When PbHfSr2O6 in Fm-3m is calculated with MACE-MPA-0+D3(BJ) (machine-learned potential), the volume is 14.6 A^3/atom. When Li8GeO6 in P6_3cm (+0.5% axial strain in the [1-100] direction) is calculated with GGA-PBEsol, the average lateral strain is -0.120 %. We ran GGA-PBE on a sheet of SnGeBi4Te8 (+1.2% biaxial strain in its plane) and found that its energy relative to the unstrained structure is 2.048 meV atom⁻¹ and its average in-plane stress (tensile positive) is 1.095 N/m. When Li6NBr3 in I4/m (I4/m before relaxation) is calculated with GW (G₀W₀@PBE), the calculated bandgap is 3.70 eV. We ran GGA-PBEsol on SnNiCuAg in R3m (at a pressure of 5 GPa) and found that its volume is 14.3 A^3/atom. We ran GGA-PBEsol on Fe4TaSc in P-6m2 (without spin polarization) and found that its volume is 12.5 A^3/atom. When Ga3PAs2 in I-4m2 is calculated with GGA-PBE, the isotropic shear modulus μ (Hill approximation) is 43.94 GPa, the Young's modulus E in the Hill approximation is 107.8 GPa, the elastic stiffness constant C11 is 131.7 GPa, the elastic stiffness constant C12 is 20.64 GPa and the elastic stiffness constant C13 is 44.94 GPa. When ScGaO3 in P3m1 is calculated with GGA-PBEsol, the static εr is 25.0. When scheelite SrWO4 in I41/a is calculated with rev-vdW-DF2, the volume is 14.9 A^3/atom. When Si7C3Ge4 in R3m (-3% (0001) biaxial strain, out-of-plane dimension fixed) is calculated with GGA-PBE (remark: doubtful), the energy relative to the unstrained structure is 17.61 meV atom⁻¹. We ran PBE0@PBE on Sn3GeSi2N8 in Pm and found that its calculated lowest direct bandgap is 2.997 eV. We ran PET-OMat-S (machine-learned potential) on PbZrBa2O6 in P4/mmm (+0.5% (110) biaxial strain) and found that its energy relative to the unstrained structure is 0.620 meV atom⁻¹ and its average in-plane stress (tensile positive) is 1.256 GPa. When HfSiO4 in Cmmm (+2.4% (100) biaxial strain, out-of-plane dimension fixed) is calculated with PET-MAD-S 1.6 (machine-learned potential), the energy relative to the unstrained structure is 20.34 meV atom⁻¹ and the average in-plane stress (tensile positive) is 12.83 GPa. When SnTi2Ba3O9 in Cmmm (+1.2% axial strain in the [100] direction) is calculated with r²SCAN+D3(BJ)-ATM, the volume is 13.2 A^3/atom. We ran GFN1-xTB (tight binding) on B3N2P in Imm2 (+1.6% strain along the [100] axis, no transverse cell relaxation) (remark: doubtful) and found that its hole effective mass (harmonic mean over directions) is 0.470 m0. When Cd6SnSeTe6 in Cm is calculated with PET-OMAD-S (machine-learned potential) (remark: doubtful), the lowest zone-center optical phonon frequency (negative if imaginary) is 18.33 cm-1. We ran HSE06@PBE on ordered Ga0.25Al0.75N in Cm (+0.5% (001) biaxial strain) and found that its calculated bandgap is 4.79 eV. Experiment gives Ga0.25Al0.75N (alloy, wurtzite, P63mc) a band gap of 5.25 eV (film, 300 K, deep-UV photoluminescence). We ran GGA-PBE on LuLaIr6B4 in P6/mmm (+3% uniaxial strain along [0001], other dimensions held) and found that its ⟨dNN⟩ is 2.409 Å, its shortest bond length from B to its first coordination sphere is 2.246 Å and its distance from B to its farthest first-shell neighbor is 2.310 Å. We ran r²SCAN+SOC on hexagonal Pt2Si (-1.5% (0001) biaxial strain) and found that its calculated bandgap is 0.00 eV. We ran PET-OMat-S (machine-learned potential) on Ni9CoFeMn in Amm2 and found that its volume is 11.0 A^3/atom. When InZn2AuSe4 in I-42m is calculated with GGA-PBEsol, the calculated bandgap is 0.00 eV. When Si2GeO6 in C222 (+0.8% biaxial strain in the (001) plane) is calculated with HSE06@PBE, the calculated lowest direct bandgap is 6.621 eV. When Ag2CO3 in P21/m is calculated with rVV10, the calculated lowest direct bandgap is 1.154 eV. When ordered Hf0.25Ti0.75O2 in Cmmm (-1% (001) biaxial strain) is calculated with GGA-PBEsol, the energy relative to the unstrained structure is 2.811 meV atom⁻¹ and the average in-plane stress (tensile positive) is -3.852 GPa.